Simulation summary

Formula & Symmetry & System & Functional & Average volume per atom [Å^3/atom] & observed \\
\hline
hcp Mg & P63/mmc & -3.6% biaxial strain parallel to (11-20) & GGA-PBEsol & 21.7 & unstrained Mg (P63/mmc): volume = 23.79 Å³/atom (diffraction) \\